DFT results

At the r2SCAN level, PdNiGe₂ in P4mm (at the lattice parameters of PdNiSi₂) shows a ⟨dNN⟩ of 2.375 Å and a Ge-site bond length averaged over the 10 nearest neighbours of 2.579 Å. In the lab, CdTiO3 (Pna21) shows a volume of 11.03 Å³/atom (diffraction). At the PBEsol level, orthorhombic CdTiO₃ in Pnma shows a volume per atom of 10.9 Å3/atom. According to r2SCAN, Zr₅Se₆Te₄ in P3̄m1 (under biaxial strain of +0.5% in the (0001) plane) has an average DOS within approximately ±0.4 eV of the Fermi level of 0.232 states/eV per atom. According to AM05, BeZnTe2 in Pna21 has a directional harmonic mean hole mass ⟨1/mh*⟩⁻¹ of 0.322 m_0.